Calculated properties

[DFT-LDA] orthorhombic ordered In0.5Al0.5P0.75As0.25 (Amm2), V_Al× (next to 2 As and 2 P), supercell of 32 atoms (remark: doubtful: the moment doesn't fit the electron count, so bands are partly filled on this k-mesh): theoretical maximum gap around the Fermi energy = 0.954 eV, theoretical energy gap between occupied and unoccupied states = 0.000 eV
[PBE0@PBE] elpasolite GaKRb2F6, Tl_K, substituted fraction x = 1/4: theoretical maximum gap around the Fermi energy = 6.796 eV, theoretical energy gap between occupied and unoccupied states = 6.796 eV
[DFT (PBE)] trigonal magnesium manganese telluride MgMnTe2 (P3m1): theoretical maximum gap around the Fermi energy = 0.300 eV, theoretical energy gap between occupied and unoccupied states = 0.300 eV
[HSE06@PBE] Sn2Si3C5 (R3m): theoretical maximum gap around the Fermi energy = 1.608 eV, theoretical energy gap between occupied and unoccupied states = 1.608 eV
[PBE+D3(BJ)] rhombohedral ordered Ge1.5Si1.5N4 (R-3m), Sb_Si (6-fold site), substituted fraction x = 1/6: theoretical maximum gap around the Fermi energy = 1.619 eV, theoretical energy gap between occupied and unoccupied states = 0.000 eV
[r2SCAN meta-GGA] Si2N2O (Cmc21), Ge substituting for Si, 1 in 12: theoretical maximum gap around the Fermi energy = 5.314 eV, theoretical energy gap between occupied and unoccupied states = 5.314 eV
[r2SCAN+D3(BJ)-ATM] trigonal SnSSe (P-3m1), Ta_Sn, with 25% tantalum and -0.8% equibiaxial strain parallel to (0001) in the ordered crystal's frame (remark: doubtful: the moment doesn't fit the electron count, so bands are partly filled on this k-mesh): theoretical maximum gap around the Fermi energy = 0.294 eV, theoretical energy gap between occupied and unoccupied states = 0.000 eV [experiment: SnSSe (alloy, P-3m1): band gap = 1.59 eV (nanostructure, diffuse reflectance)]
[r2SCAN meta-GGA] defect chalcopyrite Al2CdTe4, Ag_Cd, substituted fraction x = 1/5: theoretical maximum gap around the Fermi energy = 1.951 eV, theoretical energy gap between occupied and unoccupied states = 0.000 eV
[DFT (PBE)] zinc blende Si0.5Ge0.5 (F-43m), H_i×, supercell of 32 atoms: theoretical maximum gap around the Fermi energy = 0.503 eV, theoretical energy gap between occupied and unoccupied states = 0.000 eV [experiment: Si0.5Ge0.5 (alloy, amorphous): optical gap = 1.45 eV (film, hydrogenated a-Si,Ge:H, about 50 at.% Ge, glow discharge, Tauc plot)]
[HSE06@PBE] rhombohedral ordered Mg0.5Cd0.5Te (R3m), biaxially strained by -2% in the (0001) plane ({111} in cubic notation): theoretical maximum gap around the Fermi energy = 2.206 eV, theoretical energy gap between occupied and unoccupied states = 2.206 eV
[DFT (PBEsol)] orthorhombic ordered Hf0.25Ti0.25Zr0.5O2 (Fmm2), F_O (4-fold site), substituted fraction x = 1/16 (remark: doubtful: it relaxed to a cell whose proportions differ from the given one's by over 8%): theoretical maximum gap around the Fermi energy = 3.372 eV, theoretical energy gap between occupied and unoccupied states = 0.000 eV
[HSE06 hybrid DFT] orthorhombic lead zirconium titanium oxide Pb3ZrTi2O9 (Pmm2), N_O (site 3 of 6), substituted fraction x = 1/18 (remark: doubtful): theoretical maximum gap around the Fermi energy = 1.277 eV, total spin moment per cell = 1 μB, highest spin magnetic moment among all atomic sites = 0.510 μB
[PBE0] trigonal tin silicide SnSi5 (P3m1) (remark: doubtful): theoretical maximum gap around the Fermi energy = 1.306 eV, theoretical energy gap between occupied and unoccupied states = 1.306 eV
[GLLB-SC] BaSnF4 (P4/nmm), neutral Sn vacancy, 24-atom cell: theoretical maximum gap around the Fermi energy = 5.621 eV, theoretical energy gap between occupied and unoccupied states = 5.621 eV
[SCAN] monoclinic ordered Mg0.5Cd0.25Zn0.25O (Pm), V_O× (next to 3 Mg and 1 Zn), biaxial ε_∥ = +0.8%, (001) plane in the ordered lattice's basis, cell size 32 atoms: theoretical maximum gap around the Fermi energy = 1.676 eV, theoretical energy gap between occupied and unoccupied states = 1.676 eV
[DFT (PBEsol)] trigonal ordered ZnSe0.5Te0.5 (P3m1), V_Zn× (next to 3 Se and 1 Te), supercell of 36 atoms: theoretical maximum gap around the Fermi energy = 0.825 eV, theoretical energy gap between occupied and unoccupied states = 0.000 eV [experiment: undoped ZnSe0.5Te0.5 (alloy, F-43m): band gap = 2.12 eV]
[DFT (PBEsol)] ferroelectric CsH2PO4: theoretical maximum gap around the Fermi energy = 5.283 eV, theoretical energy gap between occupied and unoccupied states = 5.283 eV
[HSE06 hybrid DFT] tetragonal tungsten oxide WO3 (P-42_1m), N_O (next to 1 W), 8.33% N substitution: theoretical maximum gap around the Fermi energy = 0.946 eV, theoretical energy gap between occupied and unoccupied states = 0.946 eV, total spin moment per cell = 1 μB, highest spin magnetic moment among all atomic sites = 0.550 μB [experiment: undoped WO3 (P21/c): band gap = 2.7 eV]
[r2SCAN meta-GGA] α-Si3N4, Sb_Si (site 2 of 2), substituted fraction x = 1/12: theoretical maximum gap around the Fermi energy = 1.654 eV, theoretical energy gap between occupied and unoccupied states = 0.666 eV [experiment: undoped Si3N4 (P31c): optical gap = 5.6 eV (powder, diffuse reflectance edge)]
[HSE06 hybrid DFT] trigonal thorium hafnium oxide ThHf2O6 (P-31m): theoretical maximum gap around the Fermi energy = 6.198 eV, theoretical energy gap between occupied and unoccupied states = 6.198 eV
[HSE06@PBE] Mg2Sn3O8 (P63mc), neutral O vacancy (next to 3 Sn), 26-atom cell: theoretical maximum gap around the Fermi energy = 2.149 eV, theoretical energy gap between occupied and unoccupied states = 2.149 eV
[r2SCAN+D3(BJ)] monoclinic scandium yttrium nitride Sc4Y3N7 (C2/m), Ca_Sc (site 2 of 2), 8.33% Ca substitution: theoretical maximum gap around the Fermi energy = 0.566 eV, theoretical energy gap between occupied and unoccupied states = 0.000 eV
[SCAN] trigonal sodium manganese oxide Na14Mn2O9 (P-3), V_O× (site 2 of 3), supercell of 25 atoms: theoretical maximum gap around the Fermi energy = 0.400 eV, theoretical energy gap between occupied and unoccupied states = 0.400 eV
[HSE06 hybrid DFT] rock salt BaTe (Fm-3m), V_Te×, supercell of 32 atoms: theoretical maximum gap around the Fermi energy = 1.239 eV, theoretical energy gap between occupied and unoccupied states = 0.000 eV, total spin moment per cell = 2 μB, highest spin magnetic moment among all atomic sites = 0.035 μB